compound, symmetry, system, theory, V/N [Å³/atom], experiment
PdVSe4, P-3m1, -, PBEsol, 19.8, -
barium tungsten phosphide Ba2WP3, "P-1, triclinic", -, r2SCAN, 29.3, -
boron trifluoride, "P21/c, monoclinic", -, r2SCAN+rVV10, 12.5, BF3 (P-1): volume = 14.54 Å³/atom (diffraction)
Cr-Ni-Ga compound CrNi2Ga2, "C2/m, monoclinic", -, r2SCAN, 13.4, -
niobium phosphide, "P-6m2, hexagonal", -, r2SCAN, 16.0, -
Cu2Ga5O2N, R3m, -, r2SCAN, 12.8, -
cobalt palladium germanide CoPdGe, "Cmcm, orthorhombic", without spin polarization, r2SCAN, 13.3, -
zinc nickel zirconium oxide ZnNi2ZrO5, "Cm, monoclinic", -, r2SCAN+U, 11.1, -
magnesium iron nickel antimonide MgFe2Ni3Sb3, "Imm2, orthorhombic", -, r2SCAN, 17.1, -
Ta3In, Pm-3n, -, r2SCAN, 18.6, -
SiNH, P21/c, no spin, r2SCAN+rVV10, 11.6, -
yttrium molybdenum oxide Y2Mo2O7, "I41/a, tetragonal", -, r2SCAN+U, 12.4, Y2Mo2O7 (Fd-3m): volume = 12.17 Å³/atom (diffraction)
nickel tungsten oxide NiW2O6, "P1, triclinic", -, r2SCAN+U, 11.7, -
scandium gallium oxide ScGaO2, "P21/c, monoclinic", -, r2SCAN, 13.2, -
titanium silicide TiSi3, "P21/m, monoclinic", -, r2SCAN, 15.4, -
mercury beryllium selenide HgBe4Se5, "I-4, tetragonal", -, r2SCAN+rVV10, 18.9, -
Ta-Os-Au compound Ta24Os5Au3, "C222, orthorhombic", -, r2SCAN, 17.3, -
Ba2GaSe3, C2/c, -, r2SCAN, 32.9, -
Mn5PtAs2, P21/m, -, r2SCAN+rVV10, 15.4, -
U-Re-Ir compound U2ReIr3, "P63/mmc, hexagonal", -, r2SCAN, 17.9, -
zinc oxide Zn5O4, "I-4, tetragonal", -, r2SCAN+rVV10, 11.6, -
yttrium cobalt selenide Y2Co2Se5, "P-1, triclinic", -, r2SCAN+rVV10, 24.5, -
copper vanadium oxide CuVO2, "R-3m, rhombohedral", -, r2SCAN, 10.9, -
Ti3CrRu8GaGe3, Pm-3m, -, r2SCAN, 13.7, -
lutetium gallium oxide LuGa3O6, "Pna21, orthorhombic", -, r2SCAN+rVV10, 10.9, -
strontium lanthanum cobalt oxide Sr2LaCoO5, "C2, monoclinic", -, r2SCAN+U, 14.4, -
C8HS, "P1, triclinic", without spin polarization, r2SCAN+rVV10, 10.8, -
iron nickel antimonide Fe3Ni3Sb4, "C2/m, monoclinic", -, r2SCAN+rVV10, 16.5, -
Cr4GaGeC2, "P-6m2, hexagonal", -, r2SCAN, 11.9, -
Fe-Zn compound Fe3Zn, "P63/mmc, hexagonal", -, PBEsol, 11.2, -
Zr-V-Mn compound Zr2VMn3, "P63/mmc, hexagonal", -, r2SCAN, 16.6, -
CdCoCr4S8, F-43m, -, r2SCAN, 18.4, -